inverse Heusler Mn2CoSi (F-43m) / DFT-PBEsol / E_f: -0.42 eV per atom
Bi2SeO6 (Ccce) / DFT-HSE06 / calculated min. direct gap: 3.564 eV
Ta2W2Cu (C2/m), at the lattice parameters of Ta2W2Mo / DFT-PBEsol / wavenumber of the lowest-lying optical phonon at the Brillouin zone centre (negative if imaginary): 64.11 cm-1
BiVO4 (I41/a), on the lattice of InVO4 / DFT-r2SCAN (remark: without LO-TO splitting) / highest Γ-point phonon frequency: 883 cm-1 [observed: unstrained BiVO4 (C2/c): highest zone-centre phonon = 831 cm⁻¹ (295 K, Raman scattering)]
Heusler ScCu2In, ε_biax = +2% in the (001) plane / DFT-HSE06 (remark: without LO-TO splitting) / highest Γ-point phonon frequency: 236 cm-1
MnFe2Si (Fm-3m), -0.75% strain applied along the [001] axis / PBEsol+DMFT / largest local d moment surviving at long times in the paramagnet: 2.651 μ_B / largest instantaneous d-shell magnetic moment: 3.001 μ_B
HfZrRu2Sb2 (P-4m2) / DFT-r2SCAN / E_f: -0.64 eV per atom
ZrMo3S4Se2Te2 (P1) / DFT (LDA) / DOS within ~0.4 eV of E_F: 0.592 states/eV per atom
SrMgPd6 (P4/mmm) / DFT-HSE06 / calculated bandgap: 0.00 eV
2H-tungsten(IV) sulfide (P63/mmc), at 4 GPa / r2SCAN+D3(BJ) / wavenumber of the lowest-lying optical phonon at the Brillouin zone centre (negative if imaginary): 36.73 cm-1 / direction-averaged lattice contribution to the thermal conductivity at 300 K: 141.0 W/mK / lattice thermal conductivity perpendicular to the c axis at 300 K: 206.0 W/mK / c-axis component of the lattice thermal conductivity tensor at 300 K: 11.01 W/mK / directionally averaged lattice thermal conductivity at 300 K without isotope scattering: 202.0 W/mK [observed: WS2 (P63/mmc) at ambient pressure: thermal conductivity = 53 W/(m K) (bilayer), thermal conductivity = 124 W/(m K) (in the basal plane, 295 K), thermal conductivity = 1.7 W/(m K) (along c, 295 K)]
MoPt3 (P63/mmc) / DFT-r2SCAN / DOS within ~0.4 eV of E_F: 0.736 states/eV per atom / ω_max(Γ) of the simulation cell: 201.8 cm-1
tetragonal tungstia (P4/ncc), +1.5% strain applied along the [110] axis / DFT-PBEsol / volume per atom: 13.9 Å³ per atom [observed: unstrained WO3 (P4/ncc): volume = 13.74 Å³/atom (diffraction)]
Rb2SiF2Cl4 (C2/m) / SevenNet-0 (machine-learned potential) / E_f: -2.10 eV per atom
titanium monoarsenide (P63/mmc), +3% strain applied along the [11-20] axis / DFT-r2SCAN / electron-phonon coupling strength λ: 0.207 / electron MFP at 300 K: 6.002 nm
YHOSe (P21/m) / DFT-r2SCAN / lattice parameter along the a axis: 5.706 Å / lattice parameter b: 4.007 Å / length of lattice vector c: 6.441 Å / density: 4.575 g cm⁻³ / average nearest-neighbour interatomic distance: 1.771 Å / angle between the a and c axes of the conventional cell: 114.3 deg
Ca3PBr3 (Pm-3m), -1.5% uniaxial strain along [001] / DFT-PBEsol / static dielectric constant ε_0: 11.3